Simulation summary

* monoclinic InSbO$_3$ (space group #14): r2SCAN+rVV10 volume per atom 15.9 Å³/atom
* monoclinic LaRuH$_6$ (space group #13): r2SCAN meta-GGA volume per atom 9.3 Å³/atom
* tetragonal YVSi (space group #129): r2SCAN meta-GGA volume per atom 19.0 Å³/atom
* tetragonal ZrNbO$_4$ (space group #113): r2SCAN meta-GGA volume per atom 12.3 Å³/atom
* hexagonal NbVSe$_2$ (space group #194): r2SCAN+rVV10 volume per atom 17.6 Å³/atom
* monoclinic SrScRhS$_4$ (space group #11), no spin: r2SCAN meta-GGA volume per atom 20.0 Å³/atom
* orthorhombic TiTcO$_4$ (space group #65): r2SCAN meta-GGA volume per atom 10.8 Å³/atom
* monoclinic YAl$_3$Se$_6$ (space group #3): r2SCAN+rVV10 volume per atom 25.4 Å³/atom
* La2MoO6 (space group R-3): r2SCAN meta-GGA volume per atom 14.2 Å³/atom; vs measured: La2MoO6 (I-42m): volume 14.85 Å³/atom (diffraction)
* monoclinic V$_2$SiO$_6$ (space group #15): r2SCAN+U volume per atom 15.0 Å³/atom
* triclinic AlNbMoO$_7$ (space group #1): r2SCAN+rVV10 volume per atom 10.7 Å³/atom
* CuPdO2 (space group Pmm2): r2SCAN meta-GGA volume per atom 11.7 Å³/atom
* Be(NO3)F (space group I212121): r2SCAN+rVV10 volume per atom 15.2 Å³/atom
* triclinic BiIn$_3$Te$_6$ (space group #1): r2SCAN+rVV10 volume per atom 35.6 Å³/atom
* monoclinic PdIn$_2$GeTe$_5$ (space group #4): r2SCAN+rVV10 volume per atom 30.9 Å³/atom
* rhombohedral RhTiS$_3$ (space group #148): r2SCAN+rVV10 volume per atom 17.2 Å³/atom